Calculated properties

| Crystal | Space group | Case | expt. | Method | Remark | Result |
|---|---|---|---|---|---|---|
| CaCu2P2 | P-3m1 | - | - | GGA-PBEsol | - | density of states within about 0.2 eV of the Fermi level 0.690 states/eV per atom |
| Pd4Se | P-421c | (001) biaxial strain, ε = -2% | - | GGA-PBEsol | - | volume 15.2 Å³ per atom |
| Pt10PbGe | P-1 | - | - | r2SCAN+rVV10 | doubtful: it includes the strain energy of another functional's geometry | formation energy -0.08 eV per atom |
| IrNi3Sc2 | R-3m | - | - | SevenNet-0 (machine-learned potential) | - | formation energy -0.65 eV per atom |
| O4ScTa | I-4m2 | -2.25% uniaxial deformation along [001], cell otherwise fixed | - | GGA-PBEsol | - | lowest optical phonon at the zone centre (negative if imaginary) 112.8 cm⁻¹ |
| LaO9Ru3Sr2 | P-3m1 | - | - | vdW-DF-C09 | - | calculated band gap 0.00 eV |
| Ca2NaOP | P4/mmm | - | - | MACE-MPA-0+D3(BJ) (machine-learned potential) | - | bulk modulus 64 GPa |
| Co6GeSi2Zn3 | Cmmm | - | - | HSE06 | - | volume 11.0 Å³ per atom |
| MgO3Sb | R-3 | - | - | TASK | - | mean electron effective mass 0.67 electron masses |
| CoNiO2Te2 | P4mm | (001) biaxial strain, ε = -1.2% | - | TASK | - | density of states within about 0.2 eV of the Fermi level 0.553 states/eV per atom; spin polarisation near the Fermi level 2.73 %; largest spin moment on one atom 2.317 μB |
| Na2PbS3SeTh | Pm | - | - | GGA-PBEsol | - | elastic Debye temperature 226.9 K |
| AlGa2InSb4 | I-4 | - | - | mTASK | - | mean electron effective mass 0.06 electron masses |
| CdK2S2Te2Th | P2/m | - | - | r²SCAN | - | volume 32.3 Å³ per atom |
| Al2B3N5 | I-4m2 | (100) biaxial strain, ε = -1% | - | r²SCAN | - | volume 7.4 Å³ per atom |
| CuO | P3m1 | - | CuO (C2/c): volume 10.11 Å³/atom (diffraction) | r²SCAN | doubtful: a missing or small moment may come from starting with too little spin, or none | volume 11.1 Å³ per atom |
| Ga2SeTe2 | Cc | (010) biaxial strain, ε = -0.5% | - | r²SCAN | - | volume 30.1 Å³ per atom |